Experiment gives unstrained CdS (P63mc) a thermal conductivity of 20 W/(m K) (300 K, approximate). Experiment gives unstrained CdS (greenockite, P63mc) a thermal conductivity of 14 W/(m K) (in the basal plane) and a thermal conductivity of 16 W/(m K) (along c). PET-OMat-S+D3(BJ) (machine-learned potential) gives zincblende CdS (+3.6% [111] uniaxial strain) a lattice thermal conductivity (κ_xx + κ_yy + κ_zz)/3 at room temperature of 15.70 W/(m·K), an in-plane (⊥ c) lattice thermal conductivity at room temperature of 14.57 W/(m·K), a κ_L,c(300 K) of 17.96 W/(m·K) and an orientation-averaged phonon thermal conductivity at room temperature for isotopically pure material of 16.52 W/(m·K).

Experimentally, unstrained O2Sn (rutile, P42/mnm) has a band gap of 3.8 eV (powder, UV-vis-NIR diffuse reflectance). HSE06@PBE gives rutile O₂Sn (P4₂/mnm) (-1% [001] uniaxial strain) a theoretical bandgap energy of 2.79 eV.

Experiment gives FNa (Fm-3m) a band gap of 11.6 eV (NaCl structure). BLYP gives rocksalt FNa a theoretical bandgap energy of 6.00 eV.

PBEsol predicts that C₂CaCdO₆ (R3̄) has a directionally averaged hole effective mass (harmonic mean) of 1.933 m_e, a polycrystalline shear modulus in the Voigt-Reuss-Hill approximation of 32.91 GPa, an E_VRH of 88.06 GPa, a frequency of the highest optical mode at Γ in the computed cell of 1409 cm⁻¹, a CaCO₃–CdCO₃ mixing energy (R3̄c endmembers as reference) of -0.675 meV atom⁻¹ and a Hill-averaged Poisson ratio of 0.338.

PBEsol gives BCNbV (P3m1) a lowest zone-center optical phonon frequency (negative if imaginary) of 253.5 cm⁻¹, a phonon-limited basal-plane resistivity at room temperature of 13.83 uOhm cm, a phonon contribution to the c-axis resistivity at room temperature of 11.31 uOhm cm, a λ of 0.496 and an electron mean free path at room temperature of 6.660 nm.

PBE gives AlB₃N₄ (P4̄3m) a cell volume per atom of 7.1 Å³ per atom.

r²SCAN gives Sn2GeSi (P-4m2) (+2% uniaxial strain along [001]) a unit-cell edge length a of 4.269 Å, a unit-cell edge length c of 6.181 Å, a ρ_calc of 4.983 g/cm^3, an average nearest-neighbor distance ⟨d_NN⟩ of 2.628 Å, a shortest Ge nearest-neighbour distance of 2.651 Å and a maximum first-shell bond length around germanium of 2.651 Å.

As measured, BN (F-43m) has a shear modulus of 405 GPa (cubic, polycrystal, 298 K, binderless sintered, grain size 2-12 um), a Young's modulus of 900 GPa (cubic), a C11 of 820 GPa (cubic, 298 K), a C12 of 190 GPa (cubic (c-BN)), a C44 of 480 GPa (cubic) and a Poisson's ratio of 0.121 (cubic, 298 K, isotropic aggregate average from single-crystal elastic constants). PET-OMAD-S (machine-learned potential) gives cubic BN a polycrystalline shear modulus in the Voigt-Reuss-Hill approximation of 337.3 GPa, an E_VRH of 772.9 GPa, a second-order elastic constant C11 of 708.0 GPa, a second-order elastic constant C12 of 191.6 GPa, a second-order elastic constant C44 of 403.3 GPa and a Hill-averaged Poisson ratio of 0.146.

MACE-MPA-0 (machine-learned potential) gives Ti3MoAl2N2 (P3m1) a lowest zone-center optical phonon frequency (negative if imaginary) of 92.79 cm⁻¹.

PBEsol gives CHfNNb (P4/mmm) a N(E) within ~0.2 eV of E_F of 0.350 states/eV per atom, an average Fermi velocity of 8.012 10⁵ m/s, a polycrystalline shear modulus in the Voigt-Reuss-Hill approximation of 191.3 GPa, an E_VRH of 472.7 GPa, a second-order elastic constant C11 of 564.0 GPa and a second-order elastic constant C12 of 233.1 GPa.

When unstrained Al3Ti (phase not stated) is measured, the band gap is 0 eV (metallic, no gap). LDA gives D022 Al₃Ti (I4/mmm) (ε_biax = +0.75% in the (001) plane) a theoretical bandgap energy of 0.00 eV.

r²SCAN gives AlB₂N₂P (P3m1) a heat of formation of -0.73 eV/atom.